- Re2Cr3C4 [R3m]: r²SCAN bulk modulus B0 372 GPa
- AlReGe [I4mm]: r²SCAN bulk modulus B0 207 GPa
- Mo3W2Mg3N10 [R3m]: r²SCAN bulk modulus B0 291 GPa
- BiAlMoO6 [Pna21]: r²SCAN+U bulk modulus B0 131 GPa
- PrNi2 [Fd-3m]: r²SCAN bulk modulus B0 116 GPa
- In3ScCu6Lu2O12 [P-31m]: r²SCAN+U bulk modulus B0 138 GPa
- Al3Ho [R-3m]: r²SCAN bulk modulus B0 83 GPa
- Bi4As2Se3 [P-3m1]: r²SCAN+rVV10 bulk modulus B0 43 GPa
- Ir3KTe8 [P-1]: r²SCAN bulk modulus B0 33 GPa
- LiBiTe2 [Fdd2]: r²SCAN+rVV10 bulk modulus B0 30 GPa
- SnZnCu4 [F-43m]: r²SCAN bulk modulus B0 125 GPa
- GeS [Cmcm]: r²SCAN+rVV10 bulk modulus B0 29 GPa [measured: GeS (alpha-SnS type, Pnma): bulk modulus 40.7 GPa]
- CdMg2As2 [Ibca]: r²SCAN bulk modulus B0 55 GPa
- HfBaTe3 [Pnma]: r²SCAN+rVV10 bulk modulus B0 49 GPa
- W5Si9P [I4mm]: r²SCAN bulk modulus B0 232 GPa
- Na2NiTiO4 [C2/c]: r²SCAN+U bulk modulus B0 126 GPa
- VMgN2 [P2/c]: r²SCAN bulk modulus B0 194 GPa
- V2Nb2ZrO6 [Cmcm]: r²SCAN+U bulk modulus B0 189 GPa
- rutile-type NiF2: r²SCAN+U bulk modulus B0 125 GPa [measured: bulk modulus 120.7 GPa (adiabatic)]
- TaTiCaLiO6 [P42/n]: r²SCAN bulk modulus B0 163 GPa
- defect chalcopyrite Ga2HgS4 [I-4]: r²SCAN+rVV10 bulk modulus B0 46 GPa [measured: bulk modulus 48.1 GPa (defect chalcopyrite, powder, high-pressure experiment)]
- La2BeO4 [Pnma]: r²SCAN bulk modulus B0 113 GPa
- Ta2LiN3 [P63/mcm]: r²SCAN bulk modulus B0 258 GPa
- Sc2PdB3C3Bi [R3]: r²SCAN bulk modulus B0 112 GPa
- Bi2SbAs [Fd-3m]: r²SCAN+rVV10 bulk modulus B0 65 GPa
- Mn4FeS5 [P4/nmm]: r²SCAN bulk modulus B0 68 GPa
- LiBr [P63/mmc]: r²SCAN bulk modulus B0 28 GPa [measured: LiBr (NaCl structure, Fm-3m): bulk modulus 23.8 GPa (298 K, adiabatic)]
- Ga4Ca3SrSi4 [P-6m2]: r²SCAN bulk modulus B0 62 GPa
- CuNd2O4 [Cmce]: r²SCAN+U bulk modulus B0 146 GPa
- PdOsZrHfSb2 [Pmm2]: r²SCAN bulk modulus B0 147 GPa
- Zn5Ga [P-62m]: GGA-PBEsol bulk modulus B0 79 GPa
- ThOSe [P4/nmm]: r²SCAN+rVV10 bulk modulus B0 130 GPa